Simulation summary

MnPt3 (space group P63/mmc)
functional: CHGNet 0.3.0 (machine-learned potential)
average volume per atom: 15.2 Å³ per atom
measured: MnPt3 (Pm-3m): volume = 14.83 Å³/atom (diffraction)

hexagonal NiSe (nickel(II) selenide) (space group P63/m)
functional: DFT (PBEsol)
average volume per atom: 20.8 Å³ per atom
measured: NiSe (P63/mmc): volume = 15.51 Å³/atom (diffraction)

orthorhombic O1 Sn1 Ti1 V2 (space group Cmcm)
functional: DFT (PBEsol)
average volume per atom: 13.8 Å³ per atom

tetragonal Fe1 Rh1 Ti4 (space group P4/mmm)
functional: r2SCAN meta-GGA
average volume per atom: 14.7 Å³ per atom

orthorhombic Au2 Co2 Cu4 Ru1 (space group Immm)
functional: r2SCAN meta-GGA
average volume per atom: 13.3 Å³ per atom

hexagonal Mg1 Mn5 Se6 (space group P-62m)
functional: SevenNet-0 (machine-learned potential)
average volume per atom: 24.1 Å³ per atom

Bi2Sb2S2TeSe3 (space group Cm)
functional: rev-vdW-DF2
average volume per atom: 28.1 Å³ per atom

cubic Ba2 Ni1 O6 Sb1 (space group Fm-3m)
functional: DFT-LDA
average volume per atom: 12.3 Å³ per atom

In2HfCl2Br4 (space group C2/m)
functional: HSE06 hybrid DFT
average volume per atom: 33.5 Å³ per atom

tetragonal Be2 O7 Si1 Y2 (space group P-421m)
functional: r²SCAN+D3(BJ)
average volume per atom: 10.4 Å³ per atom
measured: volume = 10.50 Å³/atom (diffraction)

monoclinic As2 Au2 K3 Na1 (space group Pm)
functional: r2SCAN meta-GGA
average volume per atom: 27.9 Å³ per atom

trigonal Pt1 Se6 Ti2 (space group P-31m)
functional: r²SCAN+rVV10
average volume per atom: 22.4 Å³ per atom

tetragonal Au1 Cu2 Mg1 (space group I4/mmm)
functional: r2SCAN meta-GGA
average volume per atom: 14.4 Å³ per atom

Ta2Rh2GaAl (space group Amm2)
functional: DFT (PBEsol)
remark: doubtful: it relaxed to a cell whose proportions differ from the given one's by over 8%
average volume per atom: 14.9 Å³ per atom

Zr5Ta3Rh (space group Imm2)
functional: r2SCAN meta-GGA
average volume per atom: 19.9 Å³ per atom

tetragonal Co5 Mn1 Zn2 (space group I4/mmm)
functional: DFT (PBEsol)
average volume per atom: 11.1 Å³ per atom